Simulation summary

- SnSi2C3 (Cm), Al incorporated on the Si sublattice (site 1 of 4), site fraction 1/8: MACE-MPA-0 (machine-learned potential) substitutional energy 0.06 eV
- Ru2Si (Pnma), neutral antisite Ru on the Si sublattice, 24-atom cell, Ru-rich growth conditions: PET-OMat-S (machine-learned potential) E_form 0.71 eV
- ZnSiSb2 (R3m), Ge substituting for Si, 1 in 13: GGA-PBEsol a 4.274 Å, lattice parameter c 20.74 Å, ⟨d_NN⟩ (dopant site, 4-fold coordination) 2.717 Å, per-atom volume change ΔV/V_0 0.268 %
- IGZO (InGaZnO4) (R3m): GGA-PBE a 3.360 Å, lattice parameter c 26.15 Å
- diamond-cubic germanium(110) surface, H-terminated 4.1 Å slab: AM05 CBM depth below vacuum 2.96 eV
- Sr2MoRuO6 (I4/m), (100) surface, 11.2 Å film: GGA-PBE valence band maximum below the vacuum level 4.02 eV
- Ca2SrF6 (Immm): PBE+D3(BJ) (remark: doubtful) m_h* (harmonic average over directions) 2.188 m₀
- cubic barium zirconate (Pm-3m), N incorporated on the O sublattice, with 16.7% nitrogen: B3LYP calculated largest gap near E_F 2.152 eV, net spin magnetisation per cell 1 μ_B, largest atomic spin magnetic moment 0.607 μ_B [measured: undoped BaZrO3 (cubic perovskite, Pm-3m): band gap 5.3 eV]
- NbSiC2(11-20) surface (P3m1), film 6.4 angstroms in thickness: r²SCAN DOS near E_F (about ±0.2 eV) 0.189 states/eV per atom
- Pb4Pt(001) surface (Ccce), film 13.4 angstroms in thickness: optB88-vdW specific surface energy 0.57 J/m2
- orthorhombic perovskite potassium niobate, neutral missing K atom, 30 atoms/cell: BLYP (remark: doubtful) net spin magnetisation per cell 0.330 μ_B, largest atomic spin magnetic moment 0.030 μ_B
- In3AlGa2N6 (P31m): GGA-PBE incompressibility 143 GPa
- MoWN2(100) surface (Imm2), film 8.6 angstroms in thickness: r2SCAN+rVV10 (remark: doubtful: it includes the strain energy of another functional's geometry) specific surface energy 2.33 J/m2
- Heusler AlAu2Mn(110) surface, film 6.8 angstroms in thickness: GGA-PBE work function 4.54 eV
- sellaite (magnesium fluoride), (001) facet, film 7.6 angstroms in thickness: HSE06+D3(BJ) calculated energy gap 7.95 eV [measured: bulk MgF2 (P42/mnm): band gap 12.4 eV (reflectance)]
- B2 cobalt aluminide (Pm-3m): GGA-PBE a 2.852 Å, volumetric mass density 6.151 g/cm3, mean nearest-neighbour (NN) spacing 2.470 Å, mean Al–neighbor distance (8 nearest neighbors) 2.470 Å [measured: a = 2.85 Å (CsCl type), density 6.07 g/cm³ (pycnometric)]
- TaZrHf2O8 (Amm2), neutral missing O atom (site 6 of 6), 24 atoms/cell: GGA-PBEsol average outward relaxation of the first-neighbor shell around the defect -0.054 Å, maximum displacement of a host atom from its unrelaxed position 0.382 Å
- Cs2CdCl3F (I4mm): GGA-PBE mean atomic volume 33.1 Å³ per atom
- ZrHfNiCo3Si4 (P2): GGA-PBEsol mean atomic volume 13.1 Å³ per atom
- TaTiSi4(110) surface (F222), film 8.2 angstroms in thickness: GGA-PBE (remark: doubtful: it includes the strain energy of another functional's geometry) specific surface energy 2.49 J/m2
- InNd3N (Pm-3m): r2SCAN+rVV10 DOS near E_F (about ±0.4 eV) 2.459 states/eV per atom, spin polarization near E_F 73.87 %, largest atomic spin magnetic moment 3.062 μ_B
- InGaP2 (Cm): GGA-PBE elastic Debye temperature θ_D 347.3 K
- boron nitride (BN) (P-6m2), isolated sheet, number of layers: 2: optB88-vdW calculated energy gap 4.39 eV [measured: BN (P-6m2): optical gap 5.83 eV (film, 1 layer, UV-vis absorption)]
- ThTe2I2 (C2/m): HSE calculated energy gap 1.48 eV